DFT-PBEsol predicts that Li4TeSeO8 (Amm2) (ε_biax = -1.5% in the (001) plane) has a largest Se–ligand distance in the first coordination shell of 1.681 Å and a lattice strain perpendicular to the (001) planes of 1.468 %.

PBE+U gives MnCaO3 (Pnma) (remark: not the ground state) a largest single-site spin moment (m_max) of 2.712 μ_B. Experiment gives it an ordered moment of 2.6 μB (for Mn).

DFT (LDA) predicts that ilmenite-type TiZnO3 (R-3) has a directionally averaged hole effective mass (harmonic mean) of 1.405 m0.

GFN1-xTB (tight binding) gives AlIn5N6 (P3m1) (ε_biax = +0.75% in the (0001) plane) a mean atomic volume of 17 Å³/atom.

DFT-PBEsol predicts that scheelite-type HfGeO4 (ε_biax = +3% in the (001) plane) (remark: doubtful) has an electron effective mass of 0.76 m0.

PW91 gives Nb2TaC3 (Immm) a mean atomic volume of 11 Å³/atom.

DFT-PBE gives FeNiGe (P63/mmc) (remark: not the ground state) a density of electronic states g(E) within roughly 0.2 eV on either side of the Fermi level of 1.030 states/eV per atom, a spin polarization P close to the Fermi level of -52.95 % and a largest single-site spin moment (m_max) of 2.074 μ_B.

DFT-PBEsol predicts that ordered Hf0.5Zr0.5O2 (Pc) (ε_biax = -0.8% in the (001) plane) has a mean atomic volume of 11 Å³/atom.